PTeSe3 in P21/c / r2SCAN+rVV10 / hole effective mass mh* at 3° from the (001) normal: 0.56 m_0 / effective mass of holes in the b direction: 4.8 m_0 / valence-band hole effective mass at an angle of 3° to a: 7.0 m_0
La4Ni3O8 in I4/mmm, no. 139 / r2SCAN+U / bulk modulus B0: 142 GPa [observed: bulk modulus = 134 GPa (synchrotron powder XRD in a diamond anvil cell)]
Fe2Ni5Cu in I4/mmm, no. 139 / r²SCAN / E_f: -0.07 eV/atom
Y5Sn3C in P63/mcm, no. 193 / r²SCAN / net spin magnetic moment including spin–orbit interaction: 0.54 μB per formula unit